Simulation summary

Ta5Si in P2/m by PET-OMat-S (machine-learned potential) (remark: doubtful) => cell volume per atom 17.4 Å3/atom
orthorhombic ordered Ba0.5Sr0.5Zn2InGa in Amm2, No. 38 by PET-OMat-S (machine-learned potential) => cell volume per atom 23.9 Å3/atom
orthorhombic AuPt in Pmmn, No. 59 by DFT (PBEsol) => cell volume per atom 16.0 Å3/atom
TaMo3 in Immm by PET-OMat-S (machine-learned potential) => cell volume per atom 16.3 Å3/atom
monoclinic NiV5 in P2/m, No. 10 by PET-OMat-S (machine-learned potential) => cell volume per atom 13.0 Å3/atom
cubic BeTe in F-43m, No. 216 by OFR2 => cell volume per atom 22.4 Å3/atom
tetragonal Pt8Sc in I4/mmm, No. 139 by r²SCAN-L => cell volume per atom 15.9 Å3/atom
trigonal PtSnS4 in P-3m1, No. 164, uniaxial [1-100] strain of +1.5% by rev-vdW-DF2 => cell volume per atom 20.8 Å3/atom
L12 Pt3Zr in Pm-3m, No. 221, +1.5% equibiaxial strain in (001) by MACE-MPA-0 (machine-learned potential) => cell volume per atom 16.8 Å3/atom; vs observed: unstrained Pt3Zr (Pm-3m): volume = 15.88 Å³/atom (diffraction)
monoclinic CdRuSrH6 in Cm, No. 8 by DFT (PBEsol) (remark: doubtful: it relaxed to a cell whose proportions differ from the given one's by over 8%) => cell volume per atom 10.7 Å3/atom
Cu3Au-type Ir3Hf by DFT (PBEsol) => cell volume per atom 15.1 Å3/atom; vs observed: volume = 15.13 Å³/atom (diffraction)
Li6PO5I in F-43m by DFT (r2SCAN) => cell volume per atom 11.4 Å3/atom
TaPtCu in P-6m2 by MACE-MPA-0 (machine-learned potential) => cell volume per atom 15.1 Å3/atom
TaVB4 in P6/mmm by r²SCAN+SOC => cell volume per atom 8.4 Å3/atom
cubic AgSc3Mg4 in Im-3m, No. 229 by SevenNet-l3i5 (machine-learned potential) => cell volume per atom 22.2 Å3/atom
V2TaNbC4 in Pmmm by PET-OMAD-S (machine-learned potential) => cell volume per atom 10.0 Å3/atom
monoclinic ordered Cs0.5Rb0.5AuTeSe2 in C2, No. 5 by DFT (PBEsol) => cell volume per atom 31.1 Å3/atom
hexagonal Lu2CN2O2 in P63/mmc, No. 194 by DFT (PBEsol) => cell volume per atom 13.0 Å3/atom
tetragonal OsSi2 in P4/mmm, No. 123 by DFT (r2SCAN) => cell volume per atom 14.6 Å3/atom
monoclinic AgRh2La2 in P2/m, No. 10, -2.4% equibiaxial strain in (001) by DFT (r2SCAN) => cell volume per atom 23.0 Å3/atom
orthorhombic AuInSb2 in Pmm2, No. 25 by DFT (LDA) => cell volume per atom 24.0 Å3/atom
Ti4Mo3Rh in Pmmm by MACE-MPA-0 (machine-learned potential) => cell volume per atom 15.6 Å3/atom
trigonal Cd2MgO3 in P-3m1, No. 164, +0.75% equibiaxial strain in (0001) by DFT (r2SCAN) => cell volume per atom 12.0 Å3/atom
hexagonal In3Ni2IrMg3 in P-62m, No. 189 by DFT (PBEsol) => cell volume per atom 16.8 Å3/atom
layered hexagonal MoMgN2 by vdW-DF-C09 => cell volume per atom 9.7 Å3/atom; vs observed: volume = 9.68 Å³/atom (298 K, diffraction)
tetragonal Nb2S in P4/nmm, No. 129 by HSE06+D3(BJ) => cell volume per atom 15.8 Å3/atom
rhombohedral ordered Mg0.4Hg0.6S0.8Te0.2 in R3m, No. 160 by MACE-MPA-0 (machine-learned potential) => cell volume per atom 27.9 Å3/atom
tetragonal Si5C in I-4m2, No. 119, +0.75% equibiaxial strain in (001) by GFN1-xTB (tight binding) => cell volume per atom 18.0 Å3/atom
rhombohedral ordered Cd0.2Zn0.8Se0.8Te0.2 in R3m, No. 160 by GAM => cell volume per atom 27.4 Å3/atom
GeSi3 in Cm by PET-MAD-S 1.6 (machine-learned potential) => cell volume per atom 20.8 Å3/atom
cubic TaBaO3 in Pm-3m, No. 221 by r²SCAN+rVV10 => cell volume per atom 13.6 Å3/atom
rhombohedral ordered Mg0.2Cd0.8S0.2Se0.8 in R3m, No. 160 by vdW-DF2 => cell volume per atom 30.5 Å3/atom